First-principles data

According to RPBE, CsCl-type RuZr has a density of states N(E) averaged over approximately E$_{F}$ ± 0.2 eV of 0.322 states/eV per atom and an average v$_{F}$ of 6.390 10⁵ m/s.

According to LDA, rock-salt ClLi (space group Fm-3m, #225) (-1% (110) biaxial strain) has an E$_{strained}$ − E$_{unstrained}$ of 0.845 meV atom⁻¹ and an avg. in-plane stress (+ = tension) of -0.902 GPa.

At the PBEsol level, T2-B$_{2}$SiV$_{5}$ shows a density of states N(E) averaged over approximately E$_{F}$ ± 0.4 eV of 0.469 states/eV per atom.

According to PBEsol, D03 Fe$_{3}$Ga (space group Fm-3m, #225) (at the lattice parameters of Fe$_{3}$Al) has a calculated band gap of 0.00 eV.

According to WC, monoclinic MoSnTe$_{8}$Zr$_{2}$ (space group P2/m, #10) has a net magnetic moment μ of 0.08 μ_B/atom.

At the PBE level, NiPdGe2Co4O8 (space group C2/m) (remark: doubtful) shows a largest local magnetic moment (spin contribution) of 0.325 Bohr magnetons.

At the RPBE level, cubic C$_{3}$NNb$_{4}$ (space group Pm-3m, #221) (remark: doubtful) shows a density of states N(E) averaged over approximately E$_{F}$ ± 0.2 eV of 0.400 states/eV per atom.

According to rev-vdW-DF2, H2MnO2 (space group C2/m) (+2% uniaxial strain along [100]) has a d$_{max}$ from H to its first coordination shell of 0.980 Å and an average Poisson strain of -0.596 %.

At the PET-MAD-S 1.6 (machine-learned potential) level, orthorhombic Sr2Si (space group Pnma) (-1.5% biaxial strain in the (010) plane) shows a volume of 32.7 Å^3/atom. In the lab, unstrained Sr2Si (Pnma) shows a volume of 33.35 Å³/atom (diffraction).

According to PET-OMat-S (machine-learned potential), tetragonal AsNb (space group I4$_{1}$md, #109) (at the lattice parameters of NbP) (remark: without LO-TO splitting) has a maximum zone-center phonon frequency (no LO-TO splitting) of 327 cm^-1. In the lab, unstrained AsNb (non-centrosymmetric body-centred tetragonal (AsNb type), I41md) shows a highest zone-centre phonon of 268.2 cm⁻¹ (single crystal, 300 K, polarized micro-Raman).

According to r2SCAN, monoclinic Cd$_{3}$FeMnO$_{5}$ (space group Cm, #8) has a calculated gap between occupied and unoccupied bands at the sampled k-points (may overestimate the band gap, reported as 0 below 0.1 eV) of 0.00 eV.

According to HSE06, trigonal Ga$_{2}$InO$_{6}$Sc (space group P-3m1, #164) (-3% (10-10) biaxial strain) has a calculated minimum direct band gap of 4.213 eV.

According to PBE+D3(BJ), trigonal Cd$_{4}$Hg$_{2}$SSe$_{5}$ (space group P3m1, #156) (-0.8% (11-20) biaxial strain) has a volume of 28.2 Å^3/atom.

According to PBE, trigonal Al$_{7}$Co$_{4}$Cu$_{3}$ (space group P3m1, #156) (+0.8% uniaxial deformation along [11-20]) has an average Poisson strain of -0.244 %.

According to PET-OMat-S (machine-learned potential), rhombohedral AlFeLa$_{2}$O$_{6}$ (space group R-3, #148) has a lowest optical-branch frequency at the BZ center (negative for an imaginary mode) of 46.53 cm^-1.

According to rev-vdW-DF2, orthorhombic BN$_{2}$Sb (space group Pmmn, #59) (at the lattice parameters of AlBN$_{2}$) has a density of states N(E) averaged over approximately E$_{F}$ ± 0.2 eV of 0.134 states/eV per atom.